compound; space group; case; functional; volume [Å³ per atom]; lab value
MnFeZn4; P4/mmm; +0.8% uniaxial strain along [100]; PET-OMat-S (machine-learned potential); 13.6; -
aluminum niobate (AlNbO4); I-4m2; I-4m2 before relaxation; PBEsol; 11.4; -
antifluorite potassium telluride; -; -; HSE06; 45.9; volume = 45.15 Å³/atom (diffraction)
Mg4P6As12S; I-43m; -; PBEsol; 25.6; -